Simulation summary

Compound & Space group & Functional & Remark & Result & measured \\
\hline
SnCdAgCuSSe$_{3}$ & P1 & PET-OMAD-S (machine-learned potential) & - & G$_{VRH}$ 16.41 GPa; Hill Young's modulus E$_{H}$ 44.92 GPa; highest phonon frequency at q = 0 for the cell used in the calculation 305.9 1/cm; energy of mixing ΔE$_{mix}$ (reference states: Ag$_{2}$CdSnSSe$_{3}$ and Cu$_{2}$CdSnSSe$_{3}$, both in space group Cm) -1.396 meV per atom; Poisson's ratio (Hill) 0.369; polycrystalline longitudinal sound velocity 3.734 km/s & - \\
Cu$_{2}$Mg$_{3}$Sr & P6/mmm & PET-OMat-S (machine-learned potential) & - & G$_{VRH}$ 20.03 GPa; Hill Young's modulus E$_{H}$ 51.31 GPa; single-crystal elastic constant C11 59.04 GPa; single-crystal elastic constant C12 22.36 GPa; single-crystal elastic constant C13 31.96 GPa; single-crystal elastic constant C33 61.96 GPa & - \\
AlZn$_{4}$Pt$_{2}$Si & P$\bar{6}$m2 & SevenNet-l3i5 (machine-learned potential) & - & G$_{VRH}$ 19.75 GPa; Hill Young's modulus E$_{H}$ 56.41 GPa; single-crystal elastic constant C11 173.9 GPa; single-crystal elastic constant C12 140.8 GPa; single-crystal elastic constant C13 96.86 GPa; single-crystal elastic constant C33 167.9 GPa & - \\
zinc-blende GaN & F-43m & PBEsol & - & G$_{VRH}$ 106.4 GPa; Hill Young's modulus E$_{H}$ 268.5 GPa; single-crystal elastic constant C11 270.2 GPa; single-crystal elastic constant C12 146.9 GPa; single-crystal elastic constant C44 153.3 GPa; highest phonon frequency at q = 0 for the cell used in the calculation 667.8 1/cm & C11 = 285 GPa (4.7 K, picosecond acoustics); GaN (F-43m): Young's modulus = 293 GPa (film, Berkovich nanoindentation), C12 = 149 GPa (film, 515 nm, 295 K, surface Brillouin scattering), C44 = 157.7 GPa (film, 515 nm, 295 K, surface Brillouin scattering); GaN (wurtzite, P63mc): shear modulus = 121 GPa (single crystal, indentation) \\
AlInSe$_{2}$ & C2/c & PBEsol & - & G$_{VRH}$ 13.33 GPa; Hill Young's modulus E$_{H}$ 33.16 GPa; Poisson's ratio (Hill) 0.243; polycrystalline longitudinal sound velocity 2.812 km/s; v$_{t}$ (polycrystal) 1.637 km/s; Debye temperature (elastic) 184.9 K & - \\
Ag4SSe & P4mm & MACE-MPA-0 (machine-learned potential) & - & G$_{VRH}$ 8.92 GPa; Hill Young's modulus E$_{H}$ 23.30 GPa; single-crystal elastic constant C11 55.20 GPa; single-crystal elastic constant C12 16.51 GPa; single-crystal elastic constant C13 8.16 GPa; single-crystal elastic constant C33 23.23 GPa & - \\
half-Heusler BiRhTi & - & PET-OMAD-S (machine-learned potential) & - & G$_{VRH}$ 45.79 GPa; Hill Young's modulus E$_{H}$ 123.2 GPa; single-crystal elastic constant C11 199.5 GPa; single-crystal elastic constant C12 99.84 GPa; single-crystal elastic constant C44 43.29 GPa; Poisson's ratio (Hill) 0.346 & - \\
Au$_{2}$PtPdCa$_{4}$P$_{4}$ & Imm2 & PBEsol & - & G$_{VRH}$ 41.14 GPa; Hill Young's modulus E$_{H}$ 106.5 GPa; highest phonon frequency at q = 0 for the cell used in the calculation 366.6 1/cm; energy of mixing ΔE$_{mix}$ (reference states: Ca$_{2}$PdAuP$_{2}$ and Ca$_{2}$PtAuP$_{2}$, both in space group P$\bar{6}$m2) -1.306 meV per atom; Poisson's ratio (Hill) 0.294; polycrystalline longitudinal sound velocity 4.555 km/s & - \\
antiperovskite Ca$_{3}$NBi & Pm$\bar{3}$m & PET-OMAD-S (machine-learned potential) & - & G$_{VRH}$ 51.30 GPa; Hill Young's modulus E$_{H}$ 119.2 GPa; single-crystal elastic constant C11 124.0 GPa; single-crystal elastic constant C12 26.06 GPa; single-crystal elastic constant C44 52.92 GPa; Poisson's ratio (Hill) 0.162 & - \\
In4Bi3P & P-43m & PBEsol & - & G$_{VRH}$ 15.21 GPa; Hill Young's modulus E$_{H}$ 40.60 GPa; highest phonon frequency at q = 0 for the cell used in the calculation 261.7 1/cm; energy of mixing ΔE$_{mix}$ (reference states: InP and InBi, both in space group F$\bar{4}$3m) 49.70 meV per atom; Poisson's ratio (Hill) 0.334; polycrystalline longitudinal sound velocity 3.011 km/s & - \\
ZnMoTiHf & F$\bar{4}$3m & PET-OMat-S (machine-learned potential) & - & G$_{VRH}$ 33.72 GPa; Hill Young's modulus E$_{H}$ 93.43 GPa; single-crystal elastic constant C11 170.2 GPa; single-crystal elastic constant C12 118.8 GPa; single-crystal elastic constant C44 40.47 GPa; Poisson's ratio (Hill) 0.386 & - \\
Cd$_{5}$Mg$_{2}$Te$_{7}$ & Imm2 & PET-OMat-S (machine-learned potential) & - & G$_{VRH}$ 12.44 GPa; Hill Young's modulus E$_{H}$ 33.36 GPa; Poisson's ratio (Hill) 0.341; polycrystalline longitudinal sound velocity 3.220 km/s; v$_{t}$ (polycrystal) 1.580 km/s; Debye temperature (elastic) 160.3 K & - \\
Ca2In2O5 & I-42m & MACE-MPA-0 (machine-learned potential) & - & G$_{VRH}$ 25.66 GPa; Hill Young's modulus E$_{H}$ 70.61 GPa; single-crystal elastic constant C11 109.0 GPa; single-crystal elastic constant C12 73.20 GPa; single-crystal elastic constant C13 90.97 GPa; single-crystal elastic constant C33 158.1 GPa & - \\
BiAgLiNa & F$\bar{4}$3m & PET-MAD-S 1.6 (machine-learned potential) & - & G$_{VRH}$ 18.13 GPa; Hill Young's modulus E$_{H}$ 46.84 GPa; single-crystal elastic constant C11 48.09 GPa; single-crystal elastic constant C12 32.23 GPa; single-crystal elastic constant C44 31.22 GPa; Poisson's ratio (Hill) 0.292 & - \\
ZrSnICl$_{5}$ & P1 & HSE06 & - & G$_{VRH}$ 3.96 GPa; Hill Young's modulus E$_{H}$ 10.18 GPa; energy of mixing ΔE$_{mix}$ (reference states: SnZrCl$_{6}$ and SnZrI$_{6}$, both in space group R$\bar{3}$) -2.485 meV per atom; Poisson's ratio (Hill) 0.284; polycrystalline longitudinal sound velocity 2.011 km/s; v$_{t}$ (polycrystal) 1.105 km/s & - \\
TaWCoRu5 & Immm & PET-OMat-S (machine-learned potential) & - & G$_{VRH}$ 135.9 GPa; Hill Young's modulus E$_{H}$ 349.3 GPa; highest phonon frequency at q = 0 for the cell used in the calculation 248.8 1/cm; energy of mixing ΔE$_{mix}$ (reference states: Ta$_{2}$CoRu$_{5}$ and W$_{2}$CoRu$_{5}$, both in space group I4/mmm) -5.666 meV per atom; Poisson's ratio (Hill) 0.285; polycrystalline longitudinal sound velocity 5.765 km/s & - \\
Sr$_{2}$OTe & P4/nmm & PBEsol & - & G$_{VRH}$ 18.35 GPa; Hill Young's modulus E$_{H}$ 48.78 GPa; single-crystal elastic constant C11 72.54 GPa; single-crystal elastic constant C12 65.29 GPa; single-crystal elastic constant C13 16.10 GPa & - \\
HfGeO$_{4}$ & I4$_{1}$/amd & PET-OMAD-S (machine-learned potential) & - & G$_{VRH}$ 88.40 GPa; Hill Young's modulus E$_{H}$ 232.6 GPa; single-crystal elastic constant C11 372.7 GPa; single-crystal elastic constant C12 79.87 GPa; single-crystal elastic constant C13 141.4 GPa; single-crystal elastic constant C33 444.2 GPa & - \\
Ni8Li3Cu & P-3m1 & PET-OMat-S (machine-learned potential) & - & G$_{VRH}$ 59.11 GPa; Hill Young's modulus E$_{H}$ 153.2 GPa; single-crystal elastic constant C11 257.0 GPa; single-crystal elastic constant C12 88.39 GPa; single-crystal elastic constant C13 52.33 GPa; single-crystal elastic constant C33 233.3 GPa & - \\
ScAl5N6 & P3m1 & PET-OMAD-S (machine-learned potential) & - & G$_{VRH}$ 89.34 GPa; Hill Young's modulus E$_{H}$ 230.4 GPa; single-crystal elastic constant C11 324.9 GPa; single-crystal elastic constant C12 122.2 GPa; single-crystal elastic constant C13 111.2 GPa; single-crystal elastic constant C33 302.7 GPa & - \\
PbCaSr$_{2}$Te$_{4}$ & P2/m & PBEsol & - & G$_{VRH}$ 22.47 GPa; Hill Young's modulus E$_{H}$ 56.54 GPa; Poisson's ratio (Hill) 0.258; polycrystalline longitudinal sound velocity 3.495 km/s; v$_{t}$ (polycrystal) 1.996 km/s & - \\
AgAl2AsSe2 & I-4m2 & BEEF-vdW & - & G$_{VRH}$ 20.66 GPa; Hill Young's modulus E$_{H}$ 54.86 GPa; single-crystal elastic constant C11 95.34 GPa; single-crystal elastic constant C12 22.15 GPa; single-crystal elastic constant C13 41.46 GPa & - \\
LaKO$_{2}$ & P6$_{3}$/mmc & PBEsol & - & G$_{VRH}$ 32.79 GPa; Hill Young's modulus E$_{H}$ 85.06 GPa; single-crystal elastic constant C11 162.0 GPa; single-crystal elastic constant C12 59.93 GPa; single-crystal elastic constant C13 27.90 GPa & - \\
Al$_{2}$PAs & Pmn2$_{1}$ & PBEsol & - & G$_{VRH}$ 42.57 GPa; Hill Young's modulus E$_{H}$ 108.3 GPa; Poisson's ratio (Hill) 0.272; empirically predicted hardness H$_{V}$ 6.428 GPa; polycrystalline longitudinal sound velocity 6.656 km/s & - \\
TiPdNiIn & F-43m & MACE-MPA-0 (machine-learned potential) & - & G$_{VRH}$ 24.87 GPa; Hill Young's modulus E$_{H}$ 70.18 GPa; single-crystal elastic constant C11 137.7 GPa; single-crystal elastic constant C12 128.0 GPa; single-crystal elastic constant C44 61.70 GPa; Poisson's ratio (Hill) 0.411 & - \\
CoMnF$_{6}$ & R$\bar{3}$ & PBEsol & not the ground state & G$_{VRH}$ 34.82 GPa; Hill Young's modulus E$_{H}$ 75.04 GPa; single-crystal elastic constant C11 66.46 GPa; single-crystal elastic constant C12 -15.97 GPa; single-crystal elastic constant C13 26.68 GPa; single-crystal elastic constant C33 98.44 GPa & - \\
Al$_{3}$GaAs$_{3}$Sb & R3m & GFN1-xTB (tight binding) & - & G$_{VRH}$ 24.68 GPa; Hill Young's modulus E$_{H}$ 64.42 GPa; single-crystal elastic constant C11 98.14 GPa; single-crystal elastic constant C12 43.33 GPa; single-crystal elastic constant C13 33.85 GPa; single-crystal elastic constant C33 81.09 GPa & - \\
GaZnBa & P4/nmm & PBEsol & - & G$_{VRH}$ 17.12 GPa; Hill Young's modulus E$_{H}$ 42.45 GPa; single-crystal elastic constant C11 72.73 GPa; single-crystal elastic constant C12 6.64 GPa; single-crystal elastic constant C13 16.86 GPa; single-crystal elastic constant C33 31.37 GPa & - \\
TlGa$_{5}$InSb$_{7}$ & R3m & PET-OMat-S+D3(BJ) (machine-learned potential) & - & G$_{VRH}$ 23.43 GPa; Hill Young's modulus E$_{H}$ 60.11 GPa; single-crystal elastic constant C11 81.08 GPa; single-crystal elastic constant C12 28.88 GPa; single-crystal elastic constant C13 26.16 GPa; single-crystal elastic constant C33 90.23 GPa & - \\
GaV$_{4}$CdC$_{2}$ & P$\bar{6}$m2 & PET-OMAD-S (machine-learned potential) & - & G$_{VRH}$ 89.59 GPa; Hill Young's modulus E$_{H}$ 225.2 GPa; single-crystal elastic constant C11 274.8 GPa; single-crystal elastic constant C12 96.49 GPa; single-crystal elastic constant C13 96.75 GPa; single-crystal elastic constant C33 260.0 GPa & - \\
AlAu$_{5}$ & Cmmm & EAM (force field) & - & G$_{VRH}$ 25.93 GPa; Hill Young's modulus E$_{H}$ 73.38 GPa; Poisson's ratio (Hill) 0.415; polycrystalline longitudinal sound velocity 3.288 km/s; v$_{t}$ (polycrystal) 1.255 km/s; Debye temperature (elastic) 164.8 K & - \\
ScBaSe$_{2}$F & P4/mmm & PET-MAD-S 1.6 (machine-learned potential) & - & G$_{VRH}$ 40.81 GPa; Hill Young's modulus E$_{H}$ 100.3 GPa; single-crystal elastic constant C11 123.4 GPa; single-crystal elastic constant C12 31.43 GPa; single-crystal elastic constant C13 23.87 GPa; single-crystal elastic constant C33 151.5 GPa & - \\